r2SCAN+SOC predicts that PdBaSi3 (I4mm) has a heat of formation of -0.50 eV atom⁻¹.

PBEsol predicts that Ga5AlAu3La3 (Cm) has a heat of formation of -0.66 eV atom⁻¹.

PBEsol gives BZO (BaZrO3) (R-3) a heat of formation of -3.31 eV atom⁻¹. Measurements on BaZrO3 (Pm-3m) find a formation enthalpy of -3.689 eV/atom (298 K, Barin's thermochemical tables).

PBEsol gives Au2Cs3Br (P4/mmm) a heat of formation of -0.75 eV atom⁻¹.

LDA predicts that Au5Pd4 (Immm) (remark: doubtful: it includes the strain energy of another functional's geometry) has a heat of formation of -0.03 eV atom⁻¹.

r2SCAN gives InBi3Se6 (P2_1/m) a heat of formation of -0.42 eV atom⁻¹.

PET-MAD-S 1.6 (machine-learned potential) predicts that BiAg2SbF8 (I4/mmm) has a heat of formation of -2.05 eV atom⁻¹.

GAM predicts that Hf5ZrVN7 (R3m) (remark: not the ground state; doubtful: it includes the strain energy of another functional's geometry) has a heat of formation of -0.89 eV atom⁻¹.